Compound; Space group; System; Theory; Remark; Result; experiment
trigonal ordered ZnS0.5Te0.5; P3m1, #156; ε_biax = +3% in the (0001) plane, all other strains zero; PET-OMat-S (machine-learned potential); -; "strain energy 15.79 meV per atom; average in-plane normal stress (+ tensile, − compressive) 3.184 GPa"; -
rock-salt BaSe; Fm-3m; +1.5% biaxial strain in the (001) plane; GGA-PBEsol; -; "shear modulus (VRH average) 22.09 GPa; polycrystalline Young's modulus (Hill) 54.95 GPa; strain energy 4.368 meV per atom; average in-plane normal stress (+ tensile, − compressive) 1.397 GPa; Voigt-Reuss-Hill Poisson ratio ν_VRH 0.244"; -
NaCl-type SrTe; -; at p = 4 GPa; GGA-PBEsol; -; volume 33.0 Å^3/atom; -
strontiofluorite (SrF2); -; -; GGA-PBEsol; -; "lowest ω_opt(Γ) (< 0 if imaginary) 216.6 cm⁻¹; lattice thermal conductivity at 300 K, averaged over x, y and z 8.751 W/(m K); average κ_L at 300 K (isotopically pure) 8.764 W/(m K)"; thermal conductivity 9.035 W/(m K) (300 K)
rhombohedral ordered Mg0.5Zn0.5Te; R3m, #160; -; WC; -; computed bandgap energy 1.27 eV; -
wurtzite ZnO; P63mc; +2.25% uniaxial strain along [0001]; GW (G₀W₀@PBE); -; computed direct gap E_g,dir 1.710 eV; unstrained ZnO (P63mc): band gap 3.4 eV (0 K)
CaC2-type LaC2; -; biaxially strained by +2% in the (001) plane; GGA-PBEsol; -; "ρλ figure of merit for basal-plane transport 14.85 10⁻¹⁶ Ω m²; ρλ along the c-axis 9.356 10⁻¹⁶ Ω m²; strain energy 8.858 meV per atom; average in-plane normal stress (+ tensile, − compressive) 4.078 GPa"; -
Ga3AlP4; I-42m; -; GGA-PBEsol; -; volume 20.2 Å^3/atom; -
TaMoN2; Pmm2; -; GGA-PBEsol; -; "electronic DOS in a window of about ±0.2 eV centered on the Fermi energy 0.378 states/eV per atom; mean magnitude of the group velocity on the Fermi surface 4.528 10⁵ m/s; shear modulus (VRH average) 204.8 GPa; polycrystalline Young's modulus (Hill) 517.8 GPa; ħω_p (directional average) 4.799 eV; ρ × λ (directional average) 11.10 10⁻¹⁶ Ω m²"; -
rock-salt YS; -; -; r²SCAN; -; "electronic DOS in a window of about ±0.2 eV centered on the Fermi energy 0.439 states/eV per atom; mean magnitude of the group velocity on the Fermi surface 9.027 10⁵ m/s"; -
tetragonal InZrN2; P4/mmm, #123; periodic 1/1 multilayer; GGA-PBEsol; -; ρλ along the c-axis 12.76 10⁻¹⁶ Ω m²; -
kotulskite (PdTe); P63/mmc, #194; ε_biax = +1.5% in the (0001) plane, all other strains zero; r²SCAN; -; "ρλ figure of merit for basal-plane transport 13.00 10⁻¹⁶ Ω m²; ρλ along the c-axis 7.371 10⁻¹⁶ Ω m²; strain energy 7.083 meV per atom; average in-plane normal stress (+ tensile, − compressive) 3.338 GPa"; -
NaCl-type SrO; -; -; GGA-PBEsol; -; volume 16.8 Å^3/atom; volume 17.01 Å³/atom (diffraction)
alpha-Ti; P63/mmc, #194; -; GGA-PBEsol; -; "electronic DOS in a window of about ±0.2 eV centered on the Fermi energy 1.057 states/eV per atom; mean magnitude of the group velocity on the Fermi surface 2.562 10⁵ m/s; shear modulus (VRH average) 44.94 GPa; polycrystalline Young's modulus (Hill) 119.7 GPa; elastic stiffness c11 179.1 GPa; elastic stiffness c12 92.34 GPa"; shear modulus 45 GPa (298 K, annealed), Young's modulus 107 GPa (>99% pure), C11 162.4 GPa (single crystal, 300 K), C12 90 GPa (experimental value quoted from Landolt-Börnstein)
hexagonal diamond Si; P63/mmc; +1.5% biaxial strain in the (10-10) plane; WC; -; volume 20.8 Å^3/atom; unstrained Si (Fd-3m): volume 20.02 Å³/atom (diffraction)
marcasite-type FeSe2; Pnnm, #58; +2% uniaxial strain parallel to [001]; GGA-PBEsol; without LO-TO splitting; top zone-centre optical mode 319 cm⁻¹; -
rhombohedral ZrSiC2; R3m, #160; +0.75% uniaxial strain parallel to [0001]; GGA-PBE; -; computed bandgap energy 0.96 eV; -
tetragonal CuCaO2; P4/mmm, #123; at p = 20 GPa; GGA-PBEsol; without LO-TO splitting; top zone-centre optical mode 705 cm⁻¹; CuCaO2 (infinite-layer, P4/mmm): highest zone-centre phonon 573 cm⁻¹ (film, 300 K, infrared reflectivity)
orthorhombic MoTi; Cmme, #67; -; r²SCAN; -; volume 16.3 Å^3/atom; -
cubic Ba; Fm-3m, #225; -; GGA-PBE; -; "electronic DOS in a window of about ±0.2 eV centered on the Fermi energy 1.731 states/eV per atom; mean magnitude of the group velocity on the Fermi surface 2.899 10⁵ m/s; shear modulus (VRH average) 4.04 GPa; polycrystalline Young's modulus (Hill) 10.41 GPa; elastic stiffness c11 9.32 GPa; elastic stiffness c12 7.61 GPa"; "Ba (Im-3m): shear modulus 5 GPa; Ba (bcc, Im-3m): Young's modulus 12.4 GPa"
hexagonal Sn2Cu3Ag3; P-6m2, #187; -; GGA-PBE; -; ΔH_f 0.09 eV/atom; -
trigonal MgGeN2; P3m1, #156; -; HSE; -; computed bandgap energy 1.43 eV; MgGeN2 (Pna21): band gap 4.28 eV (film, optical transmittance)
rhombohedral ordered Sc0.5In0.5N; R-3m, #166; [0001], [1-100] shear strain component = +5.4%; GGA-PBEsol; -; bulk modulus B_0 194 GPa; -
3C-SiC; -; -; r²SCAN; -; hole conductivity effective mass (directional harmonic mean) 0.476 mₑ; hole mass 0.45 m_e (3C)